DFT results

PtSr₂H₆ (space group No. 225)
functional: PBEsol
electrical resistivity at 300 K: 110 μΩ cm

Ti₂KCO₂ (space group No. 164)
functional: r2SCAN
electrical resistivity at 300 K: 35 μΩ cm

CaF2-type NiSi₂
functional: PBEsol
electrical resistivity at 300 K: 11 μΩ cm
experiment: resistivity 50 μΩ cm (295 K)

AlZnLi₄ (space group No. 156)
functional: PBEsol
electrical resistivity at 300 K: 14 μΩ cm

Heusler InPd₂Lu
functional: r2SCAN
electrical resistivity at 300 K: 15 μΩ cm

Sc2TlN (space group P63/mmc)
functional: r2SCAN
electrical resistivity at 300 K: 22 μΩ cm

Zn₃Pd₅Mg₂ (space group No. 65)
functional: r2SCAN
electrical resistivity at 300 K: 5 μΩ cm

La2LuTh (space group P-3m1)
functional: PBEsol
electrical resistivity at 300 K: 61 μΩ cm

LiPdAl2 (space group Fm-3m)
functional: PBEsol
electrical resistivity at 300 K: 6 μΩ cm

Ni₂YbP₂ (space group No. 139)
functional: PBEsol
electrical resistivity at 300 K: 10 μΩ cm

L12 Al₃Y
functional: PBEsol
electrical resistivity at 300 K: 8 μΩ cm

Sn₃Ti₅O (space group No. 193)
functional: r2SCAN
electrical resistivity at 300 K: 80 μΩ cm

AlB2-type VB2 (space group P6/mmm)
functional: r2SCAN
electrical resistivity at 300 K: 8 μΩ cm
experiment: resistivity 13 μΩ cm

Sc2TlC (space group R-3m)
functional: r2SCAN
electrical resistivity at 300 K: 16 μΩ cm

Al₂Rh₃Mg₂ (space group No. 139)
functional: r2SCAN
electrical resistivity at 300 K: 3 μΩ cm

HgTh₂ (space group No. 140)
functional: PBEsol
electrical resistivity at 300 K: 40 μΩ cm

Hf₂BTe MAX phase
functional: PBEsol
electrical resistivity at 300 K: 27 μΩ cm

Be₃AuSc₃Si₂ (space group No. 189)
functional: PBEsol
electrical resistivity at 300 K: 17 μΩ cm

Zr2PbC (space group P63/mmc)
functional: PBEsol
electrical resistivity at 300 K: 18 μΩ cm

ZnPd₂Sr₂ (space group No. 71)
functional: r2SCAN
electrical resistivity at 300 K: 14 μΩ cm

AuPtTh (space group No. 139)
functional: PBEsol
electrical resistivity at 300 K: 16 μΩ cm

CuNiCaSi₂ (space group No. 119)
functional: PBEsol
electrical resistivity at 300 K: 13 μΩ cm

Ni₂ScSi₂ (space group No. 139)
functional: PBEsol
electrical resistivity at 300 K: 15 μΩ cm

RuTh₂N₃ (space group No. 71)
functional: r2SCAN
electrical resistivity at 300 K: 15 μΩ cm

Sc₃Sb₂S (space group No. 164)
functional: r2SCAN
electrical resistivity at 300 K: 40 μΩ cm

WNb (space group No. 74)
functional: PBEsol
electrical resistivity at 300 K: 5 μΩ cm

Ni₂La₂Br (space group No. 40)
functional: r2SCAN
electrical resistivity at 300 K: 137 μΩ cm

Sc₃BBi (space group No. 221)
functional: r2SCAN
electrical resistivity at 300 K: 36 μΩ cm

Th3Be2Ge3H (space group P-62m)
functional: r2SCAN
electrical resistivity at 300 K: 68 μΩ cm

Ga₃MgCa (space group No. 119)
functional: PBEsol
electrical resistivity at 300 K: 16 μΩ cm

B2 ZnLu (space group No. 221)
functional: r2SCAN
electrical resistivity at 300 K: 20 μΩ cm

Al₅Ni₂Sc (space group No. 139)
functional: PBEsol
electrical resistivity at 300 K: 10 μΩ cm